Simulation summary

formula; space group; case; functional; remark; result; measured
Ti2MgC; #160; -; r²SCAN; -; "cell length a 3.094 Å; cell length c 22.39 Å; ρ 3.545 g/cm^3; avg. NN distance r_NN 2.354 Å"; -
Ga5InP6; #25; -; r²SCAN; -; "cell length a 3.902 Å; b 11.74 Å; cell length c 5.526 Å; ρ 4.259 g/cm^3; avg. NN distance r_NN 2.374 Å"; -
TaAuAl; P4/nmm; -; r²SCAN; -; "cell length a 3.414 Å; cell length c 8.781 Å; ρ 13.14 g/cm^3; avg. NN distance r_NN 2.712 Å"; -
Co2N (dicobalt nitride); #58; -; r²SCAN; -; "cell length a 4.202 Å; b 4.553 Å; cell length c 2.788 Å; ρ 8.209 g/cm^3; avg. NN distance r_NN 1.861 Å; minimum first-shell distance around N 1.861 Å"; a = 4.606 Å (X-ray powder photographs, on the paper's own axes), density 7.66 g/cm³ (X-ray density)
NiZrGe half-Heusler; -; -; r²SCAN; -; "cell length a 5.856 Å; ρ 7.362 g/cm^3; avg. NN distance r_NN 2.536 Å; minimum first-shell distance around Ni 2.536 Å; distance from Ni to its farthest first-shell neighbor 2.536 Å"; -
MnFe2Co3; P4/mmm; +1.2% biaxial strain in the (110) plane; r²SCAN; -; "cell length a 2.849 Å; cell length c 8.658 Å; ρ 8.116 g/cm^3; avg. NN distance r_NN 2.441 Å; minimum first-shell distance around Co 2.419 Å; distance from Co to its farthest first-shell neighbor 3.044 Å"; -
MoV4C4; #87; -; r²SCAN; -; "cell length a 6.602 Å; cell length c 4.132 Å; ρ 6.413 g/cm^3; avg. NN distance r_NN 1.986 Å"; -
SnPb3Se4; #123; -; r²SCAN; -; "cell length a 4.343 Å; cell length c 12.28 Å; ρ 7.571 g/cm^3; avg. NN distance r_NN 3.047 Å"; -
Sn2Ge5Si; #156; -; r²SCAN; -; "cell length a 4.154 Å; cell length c 13.63 Å; ρ 5.128 g/cm^3; avg. NN distance r_NN 2.491 Å"; -
Ga4InAs3Sb2; #160; -; r²SCAN; -; "cell length a 4.206 Å; cell length c 51.56 Å; ρ 5.434 g/cm^3; avg. NN distance r_NN 2.532 Å"; -
PdIn2; Fm-3m; -; r²SCAN; -; "cell length a 6.394 Å; ρ 8.538 g/cm^3; avg. NN distance r_NN 2.769 Å"; -
Cu2ZrSc3; #123; biaxially strained by +2.4% in the (001) plane; r²SCAN; -; "cell length a 3.303 Å; cell length c 10.84 Å; ρ 4.958 g/cm^3; avg. NN distance r_NN 2.896 Å; minimum first-shell distance around Cu 2.828 Å; distance from Cu to its farthest first-shell neighbor 2.834 Å"; -
VPd3Cu2; P4/mmm; -; GGA-PBEsol; -; "cell length a 2.730 Å; cell length c 10.64 Å; ρ 10.41 g/cm^3; avg. NN distance r_NN 2.613 Å"; -
PdNb2; #140; -; r²SCAN; -; "cell length a 6.373 Å; cell length c 5.152 Å; ρ 9.276 g/cm^3; avg. NN distance r_NN 2.665 Å"; -
gray selenium; -; -; r²SCAN+D3(BJ); doubtful: two programs disagree under rev-vdW-DF2; "cell length a 4.317 Å; cell length c 5.021 Å; avg. NN distance r_NN 2.383 Å; minimum first-shell distance around Se 2.383 Å; distance from Se to its farthest first-shell neighbor 2.383 Å"; a = 4.35, c = 4.96 Å (A8)
ZnY2Sb4; #115; -; r²SCAN; -; "cell length a 4.278 Å; cell length c 10.10 Å; ρ 6.560 g/cm^3; avg. NN distance r_NN 2.913 Å"; -
Al2PSb; #156; uniaxial [11-20] strain of -1.5%; r²SCAN; -; "cell length a 4.100 Å; cell length c 6.804 Å; ρ 3.499 g/cm^3; avg. NN distance r_NN 2.448 Å; minimum first-shell distance around P 2.379 Å; distance from P to its farthest first-shell neighbor 2.467 Å"; -
GeO2 (germanium dioxide); #141; -; GGA-PBEsol; -; "cell length a 3.724 Å; cell length c 9.090 Å; ρ 5.513 g/cm^3; avg. NN distance r_NN 1.876 Å"; GeO2 (phase not stated): density 4.228 g/cm³ (given as specific gravity)
Ge3C; P63mc; -; r²SCAN; -; "cell length a 3.611 Å; cell length c 12.14 Å; ρ 5.571 g/cm^3; avg. NN distance r_NN 2.129 Å"; -
N (nitrogen); #15; 2 GPa; rVV10; -; "cell length a 5.736 Å; cell length c 6.523 Å; ρ 1.473 g/cm^3; avg. NN distance r_NN 1.103 Å; minimum first-shell distance around N 1.103 Å; distance from N to its farthest first-shell neighbor 1.103 Å"; N2 (solid) at ambient pressure: density 1026 kg/m³, or 1.026 g/cm³ (21 K)
CuFeN; #129; -; r²SCAN; -; "cell length a 2.829 Å; cell length c 7.754 Å; ρ 7.140 g/cm^3; avg. NN distance r_NN 1.989 Å; minimum first-shell distance around Fe 2.001 Å; distance from Fe to its farthest first-shell neighbor 2.224 Å"; -
6H-lead iodide; -; -; r²SCAN+rVV10; -; "cell length a 4.560 Å; cell length c 21.19 Å; ρ 6.019 g/cm^3; avg. NN distance r_NN 3.236 Å"; "a = 4.557 Å (10-layer polytype, X-ray diffraction); PbI2 (hexagonal, layered, P-3m1): density 6.2 g/cm³"
Ga5In3Se5S3; #156; 1 GPa; r²SCAN+D3(BJ); -; "cell length a 3.770 Å; cell length c 31.69 Å; ρ 5.041 g/cm^3; avg. NN distance r_NN 2.467 Å; minimum first-shell distance around Ga 2.381 Å; distance from Ga to its farthest first-shell neighbor 2.595 Å"; -
Sc2InAlN4; Pm; -; r²SCAN; -; "cell length a 5.244 Å; b 3.435 Å; cell length c 6.016 Å; ρ 4.409 g/cm^3; avg. NN distance r_NN 2.002 Å; β angle of the conventional unit cell 90.15 °"; -
AgAlTe2; I-42d; +0.8% biaxial strain in the (110) plane; r²SCAN; -; "cell length a 6.378 Å; cell length c 12.19 Å; ρ 5.223 g/cm^3; avg. NN distance r_NN 2.680 Å; minimum first-shell distance around Al 2.639 Å; distance from Al to its farthest first-shell neighbor 2.645 Å"; unstrained AgAlTe2 (chalcopyrite, I-42d): a = 6.309, c = 11.85 Å (298 K)
Zn3Cd2S2Te3; #160; biaxially strained by +0.8% in the (0001) plane; HSE; -; "cell length a 4.299 Å; cell length c 52.23 Å; ρ 5.173 g/cm^3; avg. NN distance r_NN 2.569 Å; minimum first-shell distance around Zn 2.340 Å; distance from Zn to its farthest first-shell neighbor 2.649 Å"; -
ScInGaN3; P3m1; -0.75% uniaxial strain along [0001]; r²SCAN; -; "cell length a 3.182 Å; cell length c 7.621 Å; ρ 6.747 g/cm^3; avg. NN distance r_NN 2.212 Å; minimum first-shell distance around In 2.290 Å; distance from In to its farthest first-shell neighbor 2.308 Å"; -
ScHgRbF6; #149; uniaxial [11-20] strain of +2.4%; r²SCAN; -; "cell length a 5.869 Å; ρ 4.272 g/cm^3; avg. NN distance r_NN 2.147 Å; minimum first-shell distance around Rb 2.827 Å; distance from Rb to its farthest first-shell neighbor 2.853 Å; ⟨ε_⊥⟩ -1.168 %"; -
SiO2; P6322; -; HSE; -; "cell length a 5.079 Å; cell length c 8.555 Å; ρ 2.088 g/cm^3; avg. NN distance r_NN 1.605 Å; average distance from Si to its 4 nearest neighbors 1.607 Å"; "a = 5.01 Å (β-tridymite (intermediate)); SiO2 (amorphous, fused quartz): density 2200 kg/m³, or 2.2 g/cm³ (298 K)"
Ga4Al3P3Sb4; R3m; -; r²SCAN; -; "cell length a 4.146 Å; cell length c 71.23 Å; ρ 4.416 g/cm^3; avg. NN distance r_NN 2.474 Å"; -
Fe2BaSe4; #87; -; r²SCAN; not the ground state; "cell length a 8.138 Å; cell length c 5.352 Å; ρ 5.292 g/cm^3; avg. NN distance r_NN 2.503 Å"; a = 8.015, c = 5.494 Å (295 K, powder X-ray diffraction)
CsCaH2F; P4/mmm; -; r²SCAN; -; "cell length a 4.587 Å; cell length c 4.519 Å; ρ 3.388 g/cm^3; avg. NN distance r_NN 2.465 Å"; -